First-principles data

Sn₈AuSb (C222), +1.5% (010) biaxial strain by SevenNet-l3i5 (machine-learned potential) -> cell volume per atom 28.3 Å³ per atom
low cristobalite (SiO₂) by SevenNet-l3i5+D3(BJ) (machine-learned potential) -> cell volume per atom 13.9 Å³ per atom [lab value: volume 14.27 Å³/atom (diffraction)]
AlGaInP₃ (Cm) by r2SCAN meta-GGA -> cell volume per atom 22.0 Å³ per atom
Pb3Ta2O8 (C2) by PET-OMAD-S (machine-learned potential) -> cell volume per atom 15.0 Å³ per atom
hcp Ir (P6₃/mmc) by DFT (PBE) -> cell volume per atom 14.6 Å³ per atom [lab value: Ir (Fm-3m): volume 14.15 Å³/atom (diffraction)]
PSe (P3̄m1), +0.75% [112̄0] uniaxial strain by PBE+D3(BJ) -> cell volume per atom 19.3 Å³ per atom
SnFe₂Si (P6̄m2) by DFT (PBE) -> cell volume per atom 15.1 Å³ per atom
YBiTe3 (R3m) by MACE-MPA-0+D3(BJ) (machine-learned potential) -> cell volume per atom 33.3 Å³ per atom
NbTa₂N₃ (P6̄2m) by DFT (PBEsol) -> cell volume per atom 11.2 Å³ per atom
MoWC₂ (P6₃/mmc) by PET-OMat-S (machine-learned potential) -> cell volume per atom 10.5 Å³ per atom
Ga₄PN₃ (P4̄3m) by DFT (PBEsol) -> cell volume per atom 13.3 Å³ per atom
FeKSSe (Cc) by DFT (PBEsol) (remark: not the ground state) -> cell volume per atom 24.0 Å³ per atom
AlAs, -2.4% [001] uniaxial strain by DFT (PBE) -> cell volume per atom 23.3 Å³ per atom [lab value: unstrained AlAs (F-43m): volume 22.67 Å³/atom (diffraction)]
C54 TiSi2 (Fddd) by DFT (PBE) -> cell volume per atom 14.2 Å³ per atom [lab value: volume 14.14 Å³/atom (diffraction)]
NiNbSi₄ (F222), external pressure of 8 GPa by optB88-vdW -> cell volume per atom 13.5 Å³ per atom
Bi₂ScSbTe₆ (R3m), +1.2% (0001) biaxial strain by PET-MAD-S 1.6+D3(BJ) (machine-learned potential) -> cell volume per atom 33.4 Å³ per atom